## Cd2ZnBeSeTe3 [Amm2, no. 38]
DFT-PBEsol results
directionally averaged hole effective mass (harmonic mean): 0.192 m₀
Hill-averaged shear modulus G_H: 20.84 GPa
aggregate Young's modulus Y (VRH): 54.92 GPa
highest Gamma-point phonon wavenumber of the calculated cell: 448.8 1/cm
energy of mixing ΔE_mix (reference states: Be2Cd2SeTe3 and Zn2Cd2SeTe3, both in space group Amm2): -7.562 meV/atom
Poisson's ratio from the Hill-averaged bulk and shear moduli: 0.318

## NaTlS2 [P-6m2]
SCAN+rVV10 results
formation energy: -0.56 eV per atom

## GaS [R-3m, no. 166]
HSE06+D3 results
calculated lowest direct bandgap: 2.682 eV
observed: GaS (3-layer polytype, R-3m): band gap 2.55 eV (film, room-temperature photoluminescence)

## Lu2PdAg [P4/mmm]
DFT-r2SCAN results
remark: doubtful
density of states N(E) averaged over approximately E_F ± 0.2 eV: 0.536 states/eV per atom
average Fermi velocity: 7.026 10⁵ m/s

## MgHf2Sn [P4/mmm]
HSE12s results
mean atomic volume: 21.0 Å³/atom

## Zn4YMg [Immm, no. 71]
rev-vdW-DF2 results
mean atomic volume: 18.9 Å³/atom

## AgCuSn [Imm2]
PET-OMat-S (machine-learned potential) results
remark: without LO-TO splitting
maximum zone-center phonon frequency (no LO-TO splitting): 161 1/cm

## Mn2SrAs2 [P-3m1, no. 164]
DFT-r2SCAN results
remark: not the ground state; doubtful: it relaxed to a cell whose proportions differ from the given one's by over 8%
density of states N(E) averaged over approximately E_F ± 0.2 eV: 0.222 states/eV per atom
spin polarisation in the vicinity of the Fermi level: -48.70 %
highest spin moment of any atom: 4.486 μ_B
observed: Mn2SrAs2 (trigonal CaAl2Si2-type, P-3m1): ordered moment 3.6 μB (for Mn, neutron diffraction)

## rock-salt CsF, (001) plane strained biaxially by +1.5%
r2SCAN+SOC results
directionally averaged hole effective mass (harmonic mean): 1.865 m₀

## Ag2Y2TeSSe2 [Cm, no. 8]
TASK results
electron effective mass m*: 0.45 m₀

## Cs5HBrF3 [Cm, no. 8]
r2SCAN+D3(BJ)-ATM+SOC results
remark: doubtful: it includes the strain energy of another functional's geometry
formation energy: -2.19 eV per atom

## RhLiS2 [P-3m1, no. 164], applied [0001]–[1-100] shear of +4.5%
DFT-PBEsol results
remark: doubtful
average high-frequency dielectric constant: 14.65
directionally averaged long-wavelength refractive index: 3.828